* ThO2 (space group Fm-3m), -1% biaxial strain in the (001) plane: DFT-r2SCAN (remark: without LO-TO splitting) highest phonon wavenumber at q = 0 (without LO–TO splitting) 467 cm-1 [measured: unstrained ThO2 (Fm-3m): highest zone-centre phonon 465.7 cm⁻¹ (Raman)]
* Ti1 W1 (space group Pm-3m), -0.5% (001) biaxial strain: PET-OMAD-S (machine-learned potential) (remark: without LO-TO splitting) highest phonon wavenumber at q = 0 (without LO–TO splitting) 267 cm-1
* YSc2InN4 (space group P4mm): PET-MAD-S 1.6 (machine-learned potential) (remark: without LO-TO splitting) highest phonon wavenumber at q = 0 (without LO–TO splitting) 608 cm-1
* In2 S1 Se1 (space group R3m), shear strain of +3.38% between the [1-100] and [0001] directions: DFT (LDA) (remark: without LO-TO splitting) highest phonon wavenumber at q = 0 (without LO–TO splitting) 272 cm-1
* Cl6 Na1 Nb1, two-dimensional (2D) nanosheet: PET-OMat-S (machine-learned potential) (remark: without LO-TO splitting) highest phonon wavenumber at q = 0 (without LO–TO splitting) 386 cm-1
* Al1 Ir1 Ru1 Ti1 (space group P4mm), +3.6% equibiaxial strain in (110), other strain components zero: DFT-r2SCAN (remark: without LO-TO splitting) highest phonon wavenumber at q = 0 (without LO–TO splitting) 365 cm-1
* Co3Al4 (space group C2/m): MEAM (force field) (remark: doubtful: it relaxed to a cell whose proportions differ from the given one's by over 8%; without LO-TO splitting) highest phonon wavenumber at q = 0 (without LO–TO splitting) 414 cm-1
* hcp Ru (space group P63/mmc), +3.38% shear strain between [0001] and [1-100]: r2SCAN+D3(BJ) (remark: without LO-TO splitting) highest phonon wavenumber at q = 0 (without LO–TO splitting) 269 cm-1
* LuYAl2O6 (space group Imm2): DFT-r2SCAN (remark: without LO-TO splitting) highest phonon wavenumber at q = 0 (without LO–TO splitting) 776 cm-1
* osbornite (TiN): DFT-r2SCAN (remark: without LO-TO splitting) highest phonon wavenumber at q = 0 (without LO–TO splitting) 520 cm-1
* chalcopyrite CdSiAs₂: DFT-PBEsol (remark: without LO-TO splitting) highest phonon wavenumber at q = 0 (without LO–TO splitting) 381 cm-1
* Mn1 Nb1 P2 (space group P-3m1): MACE-MPA-0 (machine-learned potential) (remark: without LO-TO splitting) highest phonon wavenumber at q = 0 (without LO–TO splitting) 324 cm-1